Simulation summary

r²SCAN gives CFLaY (space group P-3m1) a volume of 18.7 Å^3/atom.
r2SCAN+D4 predicts that BiCl2 (space group Ccce) has a volume of 29.1 Å^3/atom.
GGA-PBEsol predicts that H₆KMg₂Na (space group Pmma) has a volume of 11.9 Å^3/atom.
r2SCAN+rVV10 gives Cl₂Sn₂Te (space group P-3m1) a volume of 29.9 Å^3/atom.
r²SCAN predicts that Ba₂NNa (space group P-3m1) has a volume of 36.5 Å^3/atom.
r²SCAN gives Al₄Li₃W (space group Im-3m) a volume of 14.6 Å^3/atom.
r2SCAN+rVV10 gives Br₂O₄S (space group Fdd2) a volume of 18.4 Å^3/atom.
r²SCAN predicts that KO₁₂VW₃ (space group P1) (spin polarization neglected) has a volume of 15.6 Å^3/atom.
HSE predicts that BaPbSr (space group Pnma) has a volume of 42.6 Å^3/atom.
r²SCAN gives Ni₃Si₄Zn₂ (space group P-3m1) a volume of 13.4 Å^3/atom.
r²SCAN gives Cu₅NaS₃ (space group P6₃22) a volume of 16.1 Å^3/atom.
HSE gives RbH2PO3 (space group P1) a volume of 15.3 Å^3/atom. When RbH2PO3 (P21/c) is measured, the volume is 14.09 Å³/atom (150 K, diffraction).
r2SCAN+rVV10 predicts that Sb₂TlZr₅ (space group I4/mcm) has a volume of 22.2 Å^3/atom.
GGA-PBEsol predicts that InLiMg₄Sn (space group P4/mmm) has a volume of 22.8 Å^3/atom.
r²SCAN predicts that Ba₃Ge₃Sr₂ (space group Fmmm) has a volume of 36.0 Å^3/atom.
optB86b-vdW gives Br₄CdMg (space group R-3m) a volume of 27.9 Å^3/atom.